| compound | symmetry | case | method | remark | result | experiment |
|---|---|---|---|---|---|---|
| Mo₄S₃Se₄Te | Cm | uniaxial [010] strain of -0.8% | r2SCAN+D3(BJ) | - | orientationally averaged effective hole mass (harmonic average) 1.031 mₑ; ΔE vs. the undeformed cell 0.808 meV per atom; uniaxial stress σ (positive in tension) -1.501 GPa | - |
| Zr₅C₂N₃ | R3̄m | +1.5% (0001) biaxial strain | DFT-r2SCAN | - | theoretical bandgap 0.00 eV | - |
| FeNi | R3̄m | - | DFT-r2SCAN | doubtful: it includes the strain energy of another functional's geometry | formation energy 0.00 eV atom⁻¹ | - |
| Al₂GaAsSb₂ | Imm2 | at 6 gigapascals | DFT-PBE | without LO-TO splitting | maximum zone-center phonon frequency (no LO-TO splitting) 380 cm^-1 | - |
| fluorite-type cobalt disilicide | Fm3̄m | -1.5% (110) biaxial strain | GFN1-xTB (tight binding) | - | lowest zone-center optical phonon frequency (negative if imaginary) 306.5 cm^-1 | - |
| NiCoO₂ | R3̄m | uniaxial [0001] strain of +0.75% | DFT (LDA) | - | density of states within about 0.2 eV of the Fermi energy 0.624 states/eV per atom; mean magnitude of the group velocity on the Fermi surface 1.499 10⁵ m/s; spin polarization ratio near the Fermi energy -89.84 %; maximum local spin moment 2.217 Bohr magnetons | - |
| BaScIr6Si4 | P6/mmm | at 12 GPa | DFT-r2SCAN | doubtful | density of states within about 0.4 eV of the Fermi energy 0.303 states/eV per atom | - |
| Ba2HgAl2O6 | R-3m | on the lattice of Ba2HgGa2O6 | DFT-PBEsol | - | theoretical minimum vertical band gap 0.932 eV | - |
| GdLaRu4Si4 | Cmmm | +1% biaxial strain in the (010) plane, other dimensions held | DFT-r2SCAN | - | density of states within about 0.2 eV of the Fermi energy 0.471 states/eV per atom; spin polarization ratio near the Fermi energy -1.85 %; maximum local spin moment 6.826 Bohr magnetons | - |
| MnZnTe₂ | Pmmm | - | DFT-PBEsol | - | formation energy -0.07 eV atom⁻¹ | - |
| Cr₃NbTa₄C₄ | Pm | shear strain of +5.4% between the [001] and [010] directions | PET-OMat-S (machine-learned potential) | - | ΔE vs. the undeformed cell 16.33 meV per atom; shear stress 7.725 GPa | - |
| Y₃C₂Br | P3̄m1 | +0.75% (0001) biaxial strain | DFT (LDA) | - | lowest zone-center optical phonon frequency (negative if imaginary) -155.8 cm^-1 | - |
| MnTaZr | Imma | - | DFT-PBE | - | density of states within about 0.2 eV of the Fermi energy 0.796 states/eV per atom | - |
| InCaRbP₂ | P4̄m2 | +2.4% (001) biaxial strain | HSE06@PBE | - | theoretical minimum vertical band gap 1.462 eV | - |
| ordered W₀.₅Mo₀.₅ | Cmmm | +2% (001) biaxial strain | EAM (force field) | - | ΔE vs. the undeformed cell 18.73 meV per atom; average in-plane stress (tensile positive) 9.143 GPa | - |
| Hf5S2Se8 | P-3m1 | P-3m1 order with 20% unlike pairs | HSE06@PBE | - | theoretical bandgap 1.03 eV | HfS0.4Se1.6 (alloy, CdI2-type layered hexagonal, P-3m1): band gap 1.35 eV (300 K, optical absorption) |